DFT results

hexagonal W3MoSe8 [P-6m2]; GFN1-xTB (tight binding); average volume per atom 19 Å3/atom
orthorhombic Pb3SSe2 [Immm], +2.4% biaxial strain parallel to (001); SevenNet-0 (machine-learned potential); average volume per atom 30 Å3/atom
tetragonal LuPrSn6 [P4/mmm], +0.8% biaxial strain parallel to (001); PBE; average volume per atom 26 Å3/atom
tetragonal Sr3ZrTi2O9 [P4/mmm], +1.6% biaxial strain parallel to (001); PBE; average volume per atom 13 Å3/atom
monoclinic Pt2Ni2GeSi3 [Pm], +1% [100] uniaxial strain; PBE; average volume per atom 14 Å3/atom
B1 gadolinium nitride; PBE; average volume per atom 15 Å3/atom; vs measured: volume 15.62 Å³/atom (diffraction)
monoclinic WTi3O8 [C2/m]; PBE; average volume per atom 11 Å3/atom
rock-salt TaC [Fm-3m]; PBEsol; average volume per atom 11 Å3/atom; vs measured: volume 11.04 Å³/atom (diffraction)
trigonal MgZnO2 [P3m1], +3% biaxial strain parallel to (11-20); MACE-MPA-0 (machine-learned potential); average volume per atom 13 Å3/atom
orthorhombic NaNbWO6 [Imma]; MACE-MPA-0+D3(BJ) (machine-learned potential); average volume per atom 16 Å3/atom
trigonal Ga2TeSe [P3m1], +1.6% biaxial strain parallel to (0001); MACE-MPA-0+D3(BJ) (machine-learned potential); average volume per atom 27 Å3/atom
Ti [Im-3m]; PET-MAD-S 1.6 (machine-learned potential); average volume per atom 17 Å3/atom; vs measured: volume 17.68 Å³/atom (298 K, diffraction)
marcasite iron disulfide, +2% biaxial strain parallel to (001); PET-OMAD-S (machine-learned potential); average volume per atom 13 Å3/atom; vs measured: unstrained FeS2 (Pnnm): volume 13.61 Å³/atom (diffraction)
tetragonal WGeSi [I4mm], +3% biaxial strain parallel to (001); PBE; average volume per atom 15 Å3/atom
orthorhombic Ti2NbAl5 [Pmm2], -3% biaxial strain parallel to (100); PBE; average volume per atom 16 Å3/atom
orthorhombic Pr2RhNi2Ga9 [Cmcm]; PBE; average volume per atom 17 Å3/atom
triclinic Bi3AsO7 [P-1], +0.5% biaxial strain parallel to (001); SevenNet-l3i5 (machine-learned potential); average volume per atom 15 Å3/atom
Ba2HfZrO6 [Fm-3m]; SevenNet-l3i5 (machine-learned potential); average volume per atom 15 Å3/atom
TiF3 [Pm-3m]; LDA (remark: doubtful: the cell isn't fully relaxed); average volume per atom 14 Å3/atom; vs measured: TiF3 (R-3c): volume 14.53 Å³/atom (diffraction)
monoclinic TiPtS2Se2 [P2/m]; PBE+D3(BJ); average volume per atom 20 Å3/atom
monoclinic HfNb2TiO8 [Pm], +2.4% [100] uniaxial strain; PBEsol; average volume per atom 12 Å3/atom
niobium; LDA; average volume per atom 17 Å3/atom; vs measured: volume 18.07 Å³/atom (diffraction)
orthorhombic HfSi3C2Ge2 [Cmm2]; PET-MAD-S 1.6 (machine-learned potential); average volume per atom 16 Å3/atom
wurtzite SiGe, +1% biaxial strain parallel to (0001); LDA; average volume per atom 21 Å3/atom